Computed values

According to PET-MAD-S 1.6 (machine-learned potential), Pb2SSe in R-3m (-1% uniaxial strain along [1-100]) has an average volume per atom of 28 Å³ per atom.

At the PET-MAD-S 1.6 (machine-learned potential) level, Y2Sc5N7 in R-3m (+3% biaxial strain in the (0001) plane) shows an average volume per atom of 13 Å³ per atom.

At the PET-OMAD-S (machine-learned potential) level, WMo in No. 166 (at a pressure of 12 GPa) shows an average volume per atom of 15 Å³ per atom.

At the DFT (PBE) level, MgCdZn2O4 in Cm shows an average volume per atom of 13 Å³ per atom.

According to DFT (PBEsol), Ta3W2Pt5 in P4/mmm has an average volume per atom of 16 Å³ per atom.

According to PET-OMat-S (machine-learned potential), BiCuSeO in No. 129 (-3% (110) biaxial strain) has an average volume per atom of 17 Å³ per atom.

According to DFT (PBE), WSiC2 in No. 186 (-1.5% (0001) biaxial strain) has an average volume per atom of 12 Å³ per atom.

According to DFT (LDA), hexagonal CsCdBr3 has an average volume per atom of 32 Å³ per atom. Experiment gives CsCdBr3 (P63mc) a volume of 34.87 Å³/atom (293 K, diffraction).

At the DFT (LDA) level, MnPd in Pm-3m shows an average volume per atom of 14 Å³ per atom. Experimentally, it has a volume of 15.63 Å³/atom (diffraction).

According to MEAM (force field), Fe3Co2Ni in P4/mmm (-1.5% biaxial strain in the (001) plane) has an average volume per atom of 12 Å³ per atom.

At the SevenNet-0 (machine-learned potential) level, BaCaTi2O6 in No. 44 (-1% [100] uniaxial strain) shows an average volume per atom of 13 Å³ per atom.

At the DFT (PBEsol) level, AuCoSn2 in No. 156 (+0.5% (0001) biaxial strain) shows an average volume per atom of 19 Å³ per atom.

At the WC level, cubic Laves phase LuAl2 in No. 227 shows an average volume per atom of 19 Å³ per atom.

According to PET-MAD-S 1.6 (machine-learned potential), In3AlSb3As in Pmmm has an average volume per atom of 26 Å³ per atom.

At the DFT (PBEsol) level, AgBi2Sb2 in No. 164 (at a pressure of 2 GPa) shows an average volume per atom of 25 Å³ per atom.

According to PBE+U, Sr3RhFeO6 in R-3c has an average volume per atom of 14 Å³ per atom.

According to DFT (PBE), Y2Pb2O7 in Fd-3m has an average volume per atom of 14 Å³ per atom.

According to Vashishta (force field), wurtzite InP in P63mc has an average volume per atom of 26 Å³ per atom. Measurements on InP (F-43m) find a volume of 25.27 Å³/atom (diffraction).

According to DFT (PBEsol), BiTiO3 in No. 99 has an average volume per atom of 13 Å³ per atom.

At the DFT (PBE) level, Ba2ZrTiO6 in No. 123 shows an average volume per atom of 14 Å³ per atom.

At the DFT (PBE) level, Pb2Sn4S3Se3 in P2/m shows an average volume per atom of 28 Å³ per atom.

According to PET-OMat-S (machine-learned potential), β-Ca3Al2N4 (-1% [001] uniaxial strain) has an average volume per atom of 13 Å³ per atom. As measured, unstrained Ca3Al2N4 (C2/c) has a volume of 13.42 Å³/atom (293 K, diffraction).

At the optB88-vdW level, TaNbRu2 in No. 123 (-0.8% (001) biaxial strain) shows an average volume per atom of 16 Å³ per atom.

At the DFT (LDA) level, Ag5NiSn2 in No. 25 (+1.6% [001] uniaxial strain) shows an average volume per atom of 17 Å³ per atom.